Calculated properties

Al3PAsSb in P3m1 by PET-OMat-S (machine-learned potential) → VRH shear modulus G 34.45 GPa, modulus of elasticity (Hill average) 87.21 GPa, c11 110.3 GPa, c12 36.64 GPa, c13 34.72 GPa, c33 126.0 GPa
GeMg2 in P4/nmm by PET-OMAD-S (machine-learned potential) → VRH shear modulus G 29.88 GPa, modulus of elasticity (Hill average) 74.61 GPa, energy difference ΔE with respect to the Fm-3m phase 77.26 meV atom⁻¹, polycrystalline Poisson's ratio ν (Hill average) 0.248, longitudinal sound velocity vl (polycrystalline) 5.187 km s⁻¹, transverse sound velocity vt of the polycrystalline aggregate 3.001 km s⁻¹ [measured: GeMg2 (Fm-3m): shear modulus 46.9 GPa (single crystal, isotropic average of measured single-crystal elastic constants)]
SSc2Se3Zn in P1 by PBEsol → VRH shear modulus G 8.67 GPa, modulus of elasticity (Hill average) 23.48 GPa, highest phonon frequency at q = 0 for the cell used in the calculation 339.2 cm^-1, polycrystalline Poisson's ratio ν (Hill average) 0.355, longitudinal sound velocity vl (polycrystalline) 3.166 km s⁻¹, transverse sound velocity vt of the polycrystalline aggregate 1.500 km s⁻¹
AlCoPt2 in P4/mmm by MACE-MPA-0 (machine-learned potential) → VRH shear modulus G 92.38 GPa, modulus of elasticity (Hill average) 243.5 GPa, c11 304.1 GPa, c12 174.8 GPa, c13 184.0 GPa, c33 310.8 GPa
AgAs2In3Te2 in P-4m2 by r²SCAN → VRH shear modulus G 19.17 GPa, modulus of elasticity (Hill average) 50.84 GPa, c11 79.99 GPa, c12 26.32 GPa, c13 39.73 GPa, c33 66.30 GPa
Pb3SSe3Sn in Cm by PBEsol → VRH shear modulus G 30.63 GPa, modulus of elasticity (Hill average) 77.50 GPa, polycrystalline Poisson's ratio ν (Hill average) 0.265, longitudinal sound velocity vl (polycrystalline) 3.526 km s⁻¹, transverse sound velocity vt of the polycrystalline aggregate 1.994 km s⁻¹, Debye temperature (elastic) 219.5 K
Na3NbO9Ta2 in Cmmm by PBEsol → VRH shear modulus G 113.3 GPa, modulus of elasticity (Hill average) 286.4 GPa, polycrystalline Poisson's ratio ν (Hill average) 0.264, longitudinal sound velocity vl (polycrystalline) 7.659 km s⁻¹, transverse sound velocity vt of the polycrystalline aggregate 4.339 km s⁻¹
AuMgTiZn in F-43m by PET-OMat-S (machine-learned potential) → VRH shear modulus G 42.75 GPa, modulus of elasticity (Hill average) 111.9 GPa, c11 123.5 GPa, c12 84.28 GPa, c44 71.50 GPa, polycrystalline Poisson's ratio ν (Hill average) 0.308
Cu4GeSe6Si in Cm by PET-OMat-S (machine-learned potential) → VRH shear modulus G 25.42 GPa, modulus of elasticity (Hill average) 67.05 GPa, highest phonon frequency at q = 0 for the cell used in the calculation 390.9 cm^-1, formation energy referenced to the Imm2 phases of Cu2GeSe3 and Cu2SiSe3 -2.518 meV atom⁻¹, polycrystalline Poisson's ratio ν (Hill average) 0.319, longitudinal sound velocity vl (polycrystalline) 4.264 km s⁻¹
NaSeTeY in R3m by PBEsol → VRH shear modulus G 22.82 GPa, modulus of elasticity (Hill average) 56.84 GPa, c11 79.29 GPa, c12 21.71 GPa, c13 21.92 GPa
Al2AsIn2PSb2 in Pmm2 by PBEsol → VRH shear modulus G 28.45 GPa, modulus of elasticity (Hill average) 73.21 GPa, highest phonon frequency at q = 0 for the cell used in the calculation 368.8 cm^-1, formation energy referenced to the Pmm2 phases of In2Al2PAs3 and In2Al2PSb3 23.73 meV atom⁻¹, polycrystalline Poisson's ratio ν (Hill average) 0.286, hardness (Vickers, empirical estimate) 4.297 GPa
Hf3Nb5Ru4 in I4/mmm by MACE-MPA-0 (machine-learned potential) → VRH shear modulus G 58.08 GPa, modulus of elasticity (Hill average) 159.7 GPa, highest phonon frequency at q = 0 for the cell used in the calculation 227.3 cm^-1, formation energy referenced to the P4/mmm phases of Hf2Ru and Nb2Ru 42.52 meV atom⁻¹, polycrystalline Poisson's ratio ν (Hill average) 0.375, longitudinal sound velocity vl (polycrystalline) 5.091 km s⁻¹
ordered In0.6Al0.4As in I-4m2 by r²SCAN → VRH shear modulus G 34.37 GPa, modulus of elasticity (Hill average) 87.63 GPa, c11 118.4 GPa, c12 27.07 GPa, c13 49.50 GPa
RuCoNiAl3 in P4mm by PET-OMat-S (machine-learned potential) → VRH shear modulus G 94.96 GPa, modulus of elasticity (Hill average) 240.3 GPa, c11 249.3 GPa, c12 133.8 GPa, c13 119.9 GPa, c33 293.8 GPa
Al2IrRu3Ti2 in I-4m2 by PET-MAD-S 1.6 (machine-learned potential) → VRH shear modulus G 114.2 GPa, modulus of elasticity (Hill average) 287.5 GPa, c11 346.5 GPa, c12 150.3 GPa, c13 100.0 GPa, c33 396.5 GPa
Pt4ScSr2YZn2 in C222 by PET-MAD-S 1.6 (machine-learned potential) → VRH shear modulus G 27.32 GPa, modulus of elasticity (Hill average) 73.43 GPa, highest phonon frequency at q = 0 for the cell used in the calculation 233.8 cm^-1, formation energy referenced to the I-4m2 phases of SrScPt2Zn and SrYPt2Zn 3.353 meV atom⁻¹, polycrystalline Poisson's ratio ν (Hill average) 0.344, longitudinal sound velocity vl (polycrystalline) 3.532 km s⁻¹
MgNaRbSe2 in I-4m2 by PET-OMat-S (machine-learned potential) → VRH shear modulus G 6.92 GPa, modulus of elasticity (Hill average) 18.47 GPa, c11 48.25 GPa, c12 8.16 GPa, c13 6.49 GPa, c33 31.67 GPa
F6NbV in I4/mmm by HSE06 → VRH shear modulus G 28.37 GPa, modulus of elasticity (Hill average) 76.06 GPa, max. atomic spin moment ms 2.404 Bohr magnetons, polycrystalline Poisson's ratio ν (Hill average) 0.340
O12PbSe4Sn in P-1 by MACE-MPA-0 (machine-learned potential) → VRH shear modulus G 11.41 GPa, modulus of elasticity (Hill average) 29.56 GPa, highest phonon frequency at q = 0 for the cell used in the calculation 776.0 cm^-1, formation energy referenced to the P21/c phases of SnSe2O6 and PbSe2O6 -1.566 meV atom⁻¹, polycrystalline Poisson's ratio ν (Hill average) 0.295, longitudinal sound velocity vl (polycrystalline) 2.939 km s⁻¹
Sc9HfZr2 in Immm by MACE-MPA-0 (machine-learned potential) → VRH shear modulus G 36.24 GPa, modulus of elasticity (Hill average) 89.20 GPa, highest phonon frequency at q = 0 for the cell used in the calculation 195.4 cm^-1, formation energy referenced to the I4/mmm phases of Sc3Zr and Sc3Hf 0.435 meV atom⁻¹, polycrystalline Poisson's ratio ν (Hill average) 0.231, longitudinal sound velocity vl (polycrystalline) 4.807 km s⁻¹
HfSi2V2Zr in I4mm by PET-MAD-S 1.6 (machine-learned potential) → VRH shear modulus G 72.18 GPa, modulus of elasticity (Hill average) 185.3 GPa, c11 186.6 GPa, c12 151.6 GPa, c13 82.95 GPa, c33 277.3 GPa
TiCu2Ir in Pmm2 by MACE-MPA-0 (machine-learned potential) → VRH shear modulus G 54.94 GPa, modulus of elasticity (Hill average) 148.0 GPa, polycrystalline Poisson's ratio ν (Hill average) 0.347, longitudinal sound velocity vl (polycrystalline) 4.590 km s⁻¹, transverse sound velocity vt of the polycrystalline aggregate 2.221 km s⁻¹, Debye temperature (elastic) 310.7 K
Au3Zn in P63/mmc by MACE-MPA-0 (machine-learned potential) → VRH shear modulus G 12.54 GPa, modulus of elasticity (Hill average) 36.40 GPa, c11 151.9 GPa, c12 108.4 GPa, c13 110.0 GPa, c33 156.4 GPa
In3Ga2AlSb6 in C222 by PET-OMAD-S (machine-learned potential) → VRH shear modulus G 23.21 GPa, modulus of elasticity (Hill average) 59.12 GPa, polycrystalline Poisson's ratio ν (Hill average) 0.273, hardness (Vickers, empirical estimate) 3.505 GPa, longitudinal sound velocity vl (polycrystalline) 3.699 km s⁻¹, transverse sound velocity vt of the polycrystalline aggregate 2.066 km s⁻¹